[TASK] CaSnO3 (R-3), Sc substituting for Sn, 1 in 8: computed largest eigenvalue gap in the neighborhood of the Fermi level = 4.945 eV, computed E_LUMO − E_HOMO = 0.000 eV [experiment: undoped CaSnO3 (R-3): band gap 4.4 eV (powder, optical absorption)]
[HSE06] BaSiO3 (P212121), substitutional Ge impurity at the Si site, with 25% germanium: computed largest eigenvalue gap in the neighborhood of the Fermi level = 5.918 eV, computed E_LUMO − E_HOMO = 5.918 eV
[RS-DDH] tetragonal SiS2 (I-42d), substitutional Fe impurity at the Si site, 1 in every 8 substituted: computed largest eigenvalue gap in the neighborhood of the Fermi level = 1.483 eV, computed E_LUMO − E_HOMO = 1.317 eV, net μ_spin per cell = 4 Bohr magnetons, largest local magnetic moment (spin contribution) = 3.492 Bohr magnetons
[HSE06] MgY2HfO6 (R3), neutral Mg monovacancy, 40-atom simulation cell: computed largest eigenvalue gap in the neighborhood of the Fermi level = 4.345 eV, computed E_LUMO − E_HOMO = 0.354 eV, net μ_spin per cell = 2 Bohr magnetons, largest local magnetic moment (spin contribution) = 0.599 Bohr magnetons
[r2SCAN] MgGeAs2 (I-42d), substitutional P impurity at the Ge site, 1 in every 8 substituted: computed largest eigenvalue gap in the neighborhood of the Fermi level = 0.924 eV, computed E_LUMO − E_HOMO = 0.000 eV
[HSE06] Sn2TiO4 (P42/mbc), Ta substituting for Sn, 1 in 8 (remark: doubtful: a missing or small moment may come from starting with too little spin, or none): computed largest eigenvalue gap in the neighborhood of the Fermi level = 0.765 eV, computed E_LUMO − E_HOMO = 0.000 eV [experiment: undoped Sn2TiO4 (P42/mbc): band gap 1.5 eV (powder, surface photovoltage spectroscopy)]
[HSE12s] ZrSn3S8 (P3m1), substitutional Pb impurity at the Sn site (site 3 of 3), with 16.7% lead: computed largest eigenvalue gap in the neighborhood of the Fermi level = 1.344 eV, computed E_LUMO − E_HOMO = 1.344 eV
[HISS] CaAl4O7 (C2/c), Ni substituting for Al (site 2 of 2), 1 in 16: computed largest eigenvalue gap in the neighborhood of the Fermi level = 4.191 eV, computed E_LUMO − E_HOMO = 4.191 eV, net μ_spin per cell = 3 Bohr magnetons, largest local magnetic moment (spin contribution) = 2.136 Bohr magnetons
[AM05] InAl9Sb10 (P1), neutral Al monovacancy (site 9 of 9), 40-atom simulation cell: computed largest eigenvalue gap in the neighborhood of the Fermi level = 0.688 eV, computed E_LUMO − E_HOMO = 0.000 eV
[HSE06] Fr4OCl2 (I4/mmm), substitutional F impurity at the O site, 1 in every 5 substituted: computed largest eigenvalue gap in the neighborhood of the Fermi level = 1.121 eV, largest local magnetic moment (spin contribution) = 0.005 Bohr magnetons
[GW (G0W0@r²SCAN)] α-SrSiO3 (C2/c): computed largest eigenvalue gap in the neighborhood of the Fermi level = 7.312 eV, computed E_LUMO − E_HOMO = 7.312 eV
[TPSSh] MgI2 (P3m1): computed largest eigenvalue gap in the neighborhood of the Fermi level = 4.341 eV, computed E_LUMO − E_HOMO = 4.341 eV
[DD-r²SCANH] Sr7H12Br2 (P-6): computed largest eigenvalue gap in the neighborhood of the Fermi level = 5.944 eV, computed E_LUMO − E_HOMO = 5.944 eV
[HSEsol] Zn2Mo3O8 (P63mc) (remark: doubtful: a label or description may not fit the structure that was computed): computed largest eigenvalue gap in the neighborhood of the Fermi level = 1.673 eV, computed E_LUMO − E_HOMO = 1.673 eV [experiment: band gap 1.55 eV (single crystal, photoelectrochemical photocurrent spectrum)]
[HSE06+D3(BJ)] Ca2PbI6 (P-31m), neutral O interstitial, 27-atom simulation cell: computed largest eigenvalue gap in the neighborhood of the Fermi level = 3.002 eV, computed E_LUMO − E_HOMO = 3.002 eV
[rSCAN] Al4PAs3 (Amm2), Ge substituting for P, 1 in 4: computed largest eigenvalue gap in the neighborhood of the Fermi level = 1.380 eV, computed E_LUMO − E_HOMO = 0.000 eV
[GW (G0W0@HSE06)] BaMg2P2O8 (R-3): computed largest eigenvalue gap in the neighborhood of the Fermi level = 8.796 eV, computed E_LUMO − E_HOMO = 8.796 eV
[HSE06] Sn3O4 (P21/c), substitutional Ga impurity at the Sn site (3-fold site), 1 in every 12 substituted: computed largest eigenvalue gap in the neighborhood of the Fermi level = 1.092 eV, computed E_LUMO − E_HOMO = 1.092 eV, net μ_spin per cell = 1 Bohr magnetons [experiment: Sn3O4 (P21/c): band gap 2.61 eV (nanostructure, diffuse reflectance)]
[HSE06] Ba6Ni5O15 (R32), substitutional Al impurity at the Ni site (site 3 of 3), 1 in every 5 substituted (remark: doubtful): computed largest eigenvalue gap in the neighborhood of the Fermi level = 2.044 eV
[r2SCAN] chalcopyrite MgSiP2, substitutional Bi impurity at the Si site, 1 in every 10 substituted: computed largest eigenvalue gap in the neighborhood of the Fermi level = 0.848 eV, computed E_LUMO − E_HOMO = 0.171 eV [experiment: undoped MgSiP2 (chalcopyrite, I-42d): band gap 2.03 eV]
[r2SCAN] chalcopyrite ZnSnP2 (I-42d), Te substituting for Zn, 10% Te: computed largest eigenvalue gap in the neighborhood of the Fermi level = 0.744 eV, computed E_LUMO − E_HOMO = 0.744 eV [experiment: ZnSnP2 (chalcopyrite, I-42d): band gap 1.45 eV (300 K, direct, undoped)]
[DD-RSH-CAM] AgSe2NbO7 (Cmcm), substitutional Al impurity at the Se site, 1 in every 8 substituted (remark: doubtful): computed largest eigenvalue gap in the neighborhood of the Fermi level = 2.764 eV [experiment: undoped AgSe2NbO7 (Cmcm): band gap 3.12 eV (powder, 295 K, diffuse reflectance)]
[HSE06] Ba3NiGe2O8 (P-3m1) (remark: doubtful): computed largest eigenvalue gap in the neighborhood of the Fermi level = 5.025 eV
[HSE06] beta-HgS (F-43m), Zn substituting for Hg, 12.5% Zn (remark: doubtful: differences from other cells or methods may come from unequal k-meshes, smearings or other settings): computed largest eigenvalue gap in the neighborhood of the Fermi level = 0.675 eV, computed E_LUMO − E_HOMO = 0.675 eV [experiment: HgS (F-43m): optical gap 0.54 eV (film, absorption edge from transmission and reflection)]
[HSE06] AgVF6 (R-3): computed largest eigenvalue gap in the neighborhood of the Fermi level = 2.197 eV, computed E_LUMO − E_HOMO = 2.197 eV
[PBEsol] ZnGeO3 (Pnma), Si substituting for Zn, 1 in 8 (remark: doubtful: the moment doesn't fit the electron count, so bands are partly filled on this k-mesh): computed largest eigenvalue gap in the neighborhood of the Fermi level = 1.433 eV, computed E_LUMO − E_HOMO = 0.000 eV
[HSE06] Sc2ZnO4 (R3m), substitutional F impurity at the O site (site 2 of 4), 1 in every 16 substituted: computed largest eigenvalue gap in the neighborhood of the Fermi level = 4.850 eV, computed E_LUMO − E_HOMO = 0.000 eV
[HSE06] Na4FeO3 (Cc), neutral Na vacancy (site 1 of 4), 32-atom cell (remark: doubtful: the run may have ended in a false, metastable or unconverged electronic or spin state): computed largest eigenvalue gap in the neighborhood of the Fermi level = 0.728 eV, computed E_LUMO − E_HOMO = 0.343 eV, net μ_spin per cell = 15 Bohr magnetons
[PBE0@PBE] SnSi5C6 (Cm), neutral C monovacancy (site 1 of 6), 36-atom simulation cell: computed largest eigenvalue gap in the neighborhood of the Fermi level = 1.389 eV, computed E_LUMO − E_HOMO = 1.389 eV
[OFR2] Mg3MoO6 (R3), neutral Mg monovacancy (site 3 of 3), 70-atom simulation cell: computed largest eigenvalue gap in the neighborhood of the Fermi level = 2.464 eV, computed E_LUMO − E_HOMO = 0.022 eV
[PBEsol] In2Ga2P3As (P1), neutral Ga-on-In antisite (site 1 of 4), 32-atom simulation cell: computed largest eigenvalue gap in the neighborhood of the Fermi level = 0.446 eV, computed E_LUMO − E_HOMO = 0.446 eV
[WC] AgAlO2 (Pna21): computed largest eigenvalue gap in the neighborhood of the Fermi level = 0.766 eV, computed E_LUMO − E_HOMO = 0.766 eV [experiment: band gap 2.95 eV (orthorhombic β)]